{"compound": "Cs2Hg3I8", "space_group": "Cm", "system": "on the r2SCAN+rVV10 structure", "method": "evGW0", "computed E_g^dir [eV]": 3.53}
{"compound": "triclinic BaPd(IO3)4", "space_group": "P1", "system": "structure relaxed at the r²SCAN level", "method": "G0W0 from PBE", "computed E_g^dir [eV]": 3.81, "measured": "band gap = 1.97 eV (UV-vis diffuse reflectance)"}
{"compound": "orthorhombic CsSmCdSe3", "space_group": "Cmcm", "system": "r2SCAN+rVV10 optimized structure", "method": "TASK", "remark": "4f levels left out", "computed E_g^dir [eV]": 3.53, "measured": "band gap = 2.45 eV (single crystal, (001) face)"}
{"compound": "orthorhombic potassium triniobate", "space_group": "Cmcm", "method": "PBE0", "computed E_g^dir [eV]": 5.12}
{"compound": "zircon gadolinium vanadate", "method": "HSE06+D3", "computed E_g^dir [eV]": 4.65}
{"compound": "monoclinic aluminum chloride", "space_group": "C2/m", "method": "B3LYP", "remark": "it relaxed far from the starting structure", "computed E_g^dir [eV]": 7.26}
{"compound": "GdCd4O(BO3)3", "space_group": "Cm", "method": "PBE0", "computed E_g^dir [eV]": 4.49}
{"compound": "cubic zinc telluride", "space_group": "F-43m", "system": "r2SCAN+rVV10 optimized structure", "method": "PBE0", "computed E_g^dir [eV]": 2.93, "measured": "band gap = 2.3 eV (300 K)"}
{"compound": "rhombohedral antimony telluride", "method": "HSE06, corrected for spin-orbit coupling", "computed E_g^dir [eV]": 0.35}
{"compound": "hexagonal Bi3(TeO6)(BO3)", "space_group": "P6_3", "method": "hybrid DFT (HSE06)", "computed E_g^dir [eV]": 4.24}
{"compound": "ThOSe", "space_group": "P4/nmm", "system": "on the r2SCAN structure", "method": "PBE0", "computed E_g^dir [eV]": 2.28, "measured": "band gap = 1.65 eV (single crystal, single-crystal optical absorption)"}
{"compound": "cubic boron antimonide", "system": "structure relaxed at the r²SCAN level", "method": "PBE0", "computed E_g^dir [eV]": 4.13}
{"compound": "trigonal Cu3Mg(OH)6Cl2", "space_group": "P-3m1", "method": "r²SCAN0", "computed E_g^dir [eV]": 5.50}
{"compound": "ilmenite NiTiO3", "space_group": "R-3", "method": "revPBE", "computed E_g^dir [eV]": 1.34}
{"compound": "orthorhombic cesium tin iodide", "space_group": "Pnma", "system": "r2SCAN+rVV10 optimized structure", "method": "G0W0 from HSE06", "remark": "it relaxed far from the starting structure", "computed E_g^dir [eV]": 1.62}
{"compound": "orthorhombic Sm4GaSbS9", "space_group": "Aea2", "method": "B3LYP", "remark": "4f levels left out", "computed E_g^dir [eV]": 3.50, "measured": "band gap = 2.23 eV (orthorhombic)"}
{"compound": "rock salt calcium telluride", "space_group": "Fm-3m", "system": "r2SCAN+rVV10 optimized structure", "method": "G0W0 from HSE06", "computed E_g^dir [eV]": 4.43}
{"compound": "Nd4InSbS9", "space_group": "P43212", "method": "optB88-vdW", "remark": "4f levels left out", "computed E_g^dir [eV]": 2.15}
{"compound": "trigonal lithium niobate", "method": "hybrid DFT (HSE06)", "computed E_g^dir [eV]": 5.17, "measured": "smallest direct gap = 4.0 eV (single crystal, 298 K, direct transition)"}
{"compound": "triclinic KSbSe2", "space_group": "P-1", "system": "r2SCAN+rVV10 optimized structure", "method": "mTASK", "computed E_g^dir [eV]": 2.44}
{"compound": "demicheleite-(Br) (bismuth sulfobromide)", "space_group": "Pnma", "system": "r2SCAN+rVV10 optimized structure", "method": "PBE0", "computed E_g^dir [eV]": 3.48, "measured": "BiSBr (Pnma): smallest direct gap = 2.03 eV (film, photothermal deflection spectroscopy)"}
{"compound": "monoclinic Ba3Sr2Ti5O15", "space_group": "C2/m", "method": "r²SCAN0", "computed E_g^dir [eV]": 4.49, "measured": "Ba0.6Sr0.4TiO3 (alloy, Pm-3m): smallest direct gap = 3.55 eV (film, optical transmission)"}
{"compound": "orthorhombic Ba3P3O10Cl", "space_group": "Pca2_1", "system": "structure relaxed at the r²SCAN level", "method": "HLE17", "computed E_g^dir [eV]": 6.80}
{"compound": "orthorhombic strontium azide", "space_group": "Fddd", "method": "DFT (LDA)", "computed E_g^dir [eV]": 3.69}